First-principles data

DFT-r2SCAN gives MoTi in Pm-3m an average DOS within approximately ±0.2 eV of the Fermi level of 1.715 states/eV per atom, a Fermi velocity averaged over the Fermi surface of 4.267 10⁵ m/s and an energy difference ΔE with respect to the Pmm2 phase of 71.54 meV/atom.

DFT-PBE predicts that Al2CS in R3m (-2.4% biaxial strain in the (0001) plane) (remark: without LO-TO splitting) has a highest-frequency Γ mode without LO–TO splitting of 726 cm^-1.

GFN1-xTB (tight binding) gives wurtzite InN in P63mc (+0.75% biaxial strain in the (0001) plane) (remark: without LO-TO splitting) a highest-frequency Γ mode without LO–TO splitting of 427 cm^-1. In the lab, InN (F-43m) shows a highest zone-centre phonon of 457 cm⁻¹ (film, Raman scattering).

DFT-PBEsol gives ordered Ge0.8Si0.2 in Imma (under biaxial strain of -3% in the (010) plane) a cell parameter a of 4.049 Å, a lattice parameter b of 3.860 Å, a c lattice constant of 27.14 Å, a density of 4.990 g/cc, an average nearest-neighbor distance of 2.383 Å and a shortest bond length from Ge to its first coordination sphere of 2.360 Å.

MACE-MPA-0 (machine-learned potential) gives AsCa3Li3PSb in P-6 a formation energy per atom of -0.98 eV per atom.

DFT-PBEsol predicts that MgFeO3 in R-3 (+1% uniaxial strain along [0001]) has a cell parameter a of 4.888 Å, a c lattice constant of 13.71 Å, a density of 4.501 g/cc, an average nearest-neighbor distance of 1.898 Å, a shortest bond length from Fe to its first coordination sphere of 1.870 Å and a d_max from Fe to its first coordination shell of 1.878 Å.

rVV10 gives HfN4Nb3 in P-6m2 (remark: doubtful: it includes the strain energy of another functional's geometry) a formation energy per atom of -1.26 eV per atom.

SevenNet-0 (machine-learned potential) predicts that galena (PbS) in Fm-3m has an atomic volume of 27.1 Å³/atom. Measurements on it find a volume of 26.15 Å³/atom (diffraction).

PET-MAD-S 1.6 (machine-learned potential) predicts that CCr4Mo4N7 in P3m1 (under biaxial strain of +0.8% in the (0001) plane) has an atomic volume of 9.2 Å³/atom.

DFT-PBE gives AuPd in R-3m (under biaxial strain of +2.25% in the (10-10) plane) an average DOS within approximately ±0.2 eV of the Fermi level of 0.657 states/eV per atom, a Fermi velocity averaged over the Fermi surface of 5.092 10⁵ m/s, an energy relative to the unstrained structure of 9.765 meV/atom and a ⟨σ∥⟩ (tension positive) of 4.061 GPa.

PW91 predicts that ordered NdAl0.5Ga0.5O3 in R-3 (under biaxial strain of +1.5% in the (0001) plane) has a magnetization M of 0.60 μB per atom.

PBE+D3 predicts that In2GaN3 in P3m1 has an atomic volume of 14.6 Å³/atom.